Compound  Symmetry  System  lab value  Method  Result
K2AgSb  Cmcm  -1.5% uniaxial strain along [100]  -  HSE06  calculated E_g^dir 1.948 eV; E_strain 0.960 meV per atom; uniaxial stress σ (positive in tension) -0.572 GPa
defect chalcopyrite cadmium indium telluride  -  -  smallest direct gap = 1.25 eV  HSE06  calculated E_g^dir 1.646 eV
Cd4SrO5  I4/m, No. 87  -  -  evGW0@r2SCAN  calculated E_g^dir 1.880 eV
Rb2LiRhBr6  P-3m1, No. 164  uniaxial [11-20] strain of +1%  -  r2SCAN  calculated E_g^dir 1.780 eV
germanium oxide  Pa-3, No. 205  -  GeO2 (rutile, P42/mnm): band gap = 4.68 eV (10 K, optical absorption)  LAK  calculated E_g^dir 2.040 eV
Mg3ZnO4  R-3m, No. 166  uniaxial [1-100] strain of +0.8%  -  PBEsol  calculated E_g^dir 3.237 eV
YGa2AlN4  Pm, No. 6  -  -  HSE06  calculated E_g^dir 3.056 eV
SnS  Cmc21  -4.5% biaxial strain in the (001) plane, other dimensions held  unstrained SnS (alpha-SnS, orthorhombic Pnma): smallest direct gap = 1.3 eV (single crystal, 300 K, spectroscopic ellipsometry)  r2SCANh  calculated E_g^dir 1.613 eV
2H-tungsten diselenide  P63/mmc, No. 194  pressure: 4.5 GPa  WSe2 (2H, P63/mmc) at ambient pressure: smallest direct gap = 1.71 eV (77 K, A exciton transition energy, exciton binding not added)  rev-vdW-DF2  calculated E_g^dir 1.617 eV
MgMoN2  P63/mmc  -2% uniaxial strain along [0001]  -  TM  calculated E_g^dir 1.601 eV
barium monoferrite (BaFe2S4)  -  -  -  GW (G₀W₀@r2SCAN)  calculated E_g^dir 2.810 eV
Ga2B2N3As  Cm, No. 8  -  -  TASK  calculated E_g^dir 0.703 eV
BeCN2  I-42d, No. 122  -  -  GW (G₀W₀@PBEsol)  calculated E_g^dir 6.786 eV
GaAlAsSb  P3m1, No. 156  pressure: 4 GPa  -  HSE06  calculated E_g^dir 1.068 eV
Ca3La4O9  R32  -  -  r2SCAN+D4  calculated E_g^dir 3.791 eV
pirquitasite (silver zinc tin sulfide)  I-4, No. 82  -  -  PBEsol  calculated E_g^dir 0.374 eV